Simulation summary

Q: What does BLYP give for Sc3CoNi2 [No. 123]?
A: The mean atomic volume is 16.2 Å^3/atom.

Task: estimate the HSE result for MgLu3O [No. 221] (biaxially strained by +1% in the (111) plane).
Answer: calculated bandgap 0.00 eV

Task: estimate the M06-SX result for Be2CdZn2S5 [No. 160] (ε_biax = +3% in the (11-20) plane, all other strains zero).
Answer: calculated bandgap 3.04 eV

Q: What does GGA-PBEsol give for Ga3PAsSb [Cm]?
A: The K_0 is 65 GPa.

Experimentally, ScCo2Sn (Fm-3m) has a saturation moment per atom of 0.255 μB (at 4.2 or 5 K).
Q: What does r²SCAN+rVV10 give for full-Heusler ScCo2Sn?
A: The net spin moment is 0.29 μB per atom.

In the lab, unstrained SrSnO3 (Pnma) shows a volume of 13.07 Å³/atom (diffraction).
Q: What does PBEsol+D3 give for SrSnO3 (strontium tin oxide) [No. 63] (uniaxial strain ∥ [100]: -1.6%)?
A: The mean atomic volume is 13.1 Å^3/atom.

Task: estimate the LDA result for AlB3P4 [No. 160].
Answer: mean atomic volume 13.2 Å^3/atom

Q: What does PET-OMAD-S (machine-learned potential) give for CsInTe2 [No. 5]?
A: The K_0 is 9 GPa.

Task: estimate the TPSS result for SnZr3CGe3 [P3m1].
Answer: density of states within about 0.2 eV of the Fermi energy 0.515 states/eV per atom

Task: estimate the HSE result for RbSnH [No. 40].
Answer: calculated direct band gap 1.026 eV and orientationally averaged effective hole mass (harmonic average) 0.663 m_e

Task: estimate the PBEsol+DMFT result for HfV2Pd2 [No. 63].
Answer: largest persistent d-electron local moment in the paramagnet 0.506 μ_B, highest instantaneous on-site magnetic moment of the d electrons 2.000 μ_B and mass enhancement factor 1.374

Task: estimate the r²SCAN+rVV10 result for Sn2As2Te5 [No. 164] (biaxially strained by -1% in the (0001) plane) (remark: doubtful).
Answer: frequency of the lowest Γ-point optical mode (negative values denote imaginary frequencies) -25.09 cm⁻¹

Q: What does PET-MAD-S 1.6 (machine-learned potential) give for Nb2InB2 [Cmmm]?
A: The frequency of the lowest Γ-point optical mode (negative values denote imaginary frequencies) is 86.29 cm⁻¹.

Task: estimate the HSE result for Fe3Ni5 [No. 10].
Answer: calculated bandgap 0.00 eV

Q: What does HSEsol+SOC give for Pd3Cu [No. 194]?
A: The K_0 is 187 GPa.

Task: estimate the LDA result for Fe3CoNi2 [No. 123].
Answer: density of states within about 0.2 eV of the Fermi energy 1.333 states/eV per atom, spin polarization P close to the Fermi level 14.42 % and maximum local spin moment 2.384 μ_B